Computed values

- Fe2CoPd (No. 187): DFT (LDA) magnetization M 1.76 Bohr magnetons per atom
- ordered SnSe1.25S0.75 (No. 6): vdW-DF2 (remark: doubtful) reciprocal of the direction-averaged inverse hole effective mass 1.129 m₀
- Li6Pb4TaNbN8 (C2), on the lattice of Li6Ba4TaNbN8: DFT-PBEsol average nearest-neighbour interatomic distance 2.083 angstrom, Pb-site bond length averaged over the 16 nearest neighbours 3.160 angstrom
- indium monoxide (InO) (No. 92): DFT-r2SCAN strong-absorption onset (α = 10 μm⁻¹) 3.085 eV, R at 589 nm 14.76 %, RI at 589 nm 2.248, Im(ñ) at 589 nm 0.000, RI at 193 nm 1.603, Im(ñ) at 193 nm 1.193
- AgCuIn2Se4 (No. 121): MACE-MPA-0 (machine-learned potential) formation energy from the elements -0.44 eV/atom
- triclinic copper tungstate: DFT-r2SCAN lattice constant a 4.703 angstrom, unit-cell parameter b 4.890 angstrom, c lattice constant 5.862 angstrom, ρ 7.741 g/cm^3, average nearest-neighbour interatomic distance 1.859 angstrom; vs experimental value: a = 4.709, b = 5.845, c = 4.884 Å (triclinic cuproscheelite, powder x-ray diffraction, on the paper's own axes), density = 7.5 g/cm³ (298 K)
- Ti3Ga4 (No. 71): DFT-r2SCAN atomic volume 15.8 Å^3/atom
- Ir2Te (No. 194): SevenNet-l3i5 (machine-learned potential) (remark: without LO-TO splitting) highest-frequency Γ mode without LO–TO splitting 178 1/cm
- CsNa2NbO4 (No. 121): DFT-PBEsol ε(0) 6.9
- AlB4N3P2 (No. 160): DFT-r2SCAN strong-absorption onset (α = 10 μm⁻¹) 4.517 eV, R at 589 nm 21.14 %, RI at 589 nm 2.702, Im(ñ) at 589 nm 0.020, RI at 193 nm 3.331, Im(ñ) at 193 nm 1.247
- ordered MgS0.25Se0.5Te0.25 (No. 5): DFT-PBEsol atomic volume 26.8 Å^3/atom
- Sn2MgO3 (No. 31), +1% biaxial strain in the (001) plane: LAK strong-absorption onset (α = 10 μm⁻¹) 2.193 eV, R at 589 nm 24.54 %, RI at 589 nm 2.911, Im(ñ) at 589 nm 0.366, RI at 193 nm 1.683, Im(ñ) at 193 nm 0.966
- Co3Ti2Si (No. 164): WC electronic DOS in a window of about ±0.2 eV centered on the Fermi energy 0.887 states/eV per atom, spin polarization near EF -0.27 %, highest spin moment of any atom 0.857 μB
- TcAgF6 (No. 148): DFT-PBEsol (remark: doubtful: the average over energy may be far from the value at the Fermi level itself, and can even change the other way) electronic DOS in a window of about ±0.2 eV centered on the Fermi energy 1.731 states/eV per atom
- AgAu2Pb (No. 36), -1.5% biaxial strain in the (100) plane: DFT-HSE06 electronic DOS in a window of about ±0.2 eV centered on the Fermi energy 0.274 states/eV per atom, E(ε) − E(0) 0.514 meV per atom, half-trace of the in-plane stress tensor (compression negative) -0.510 GPa
- BeHg4S5 (No. 156): PET-OMAD-S (machine-learned potential) (remark: without LO-TO splitting) highest-frequency Γ mode without LO–TO splitting 594 1/cm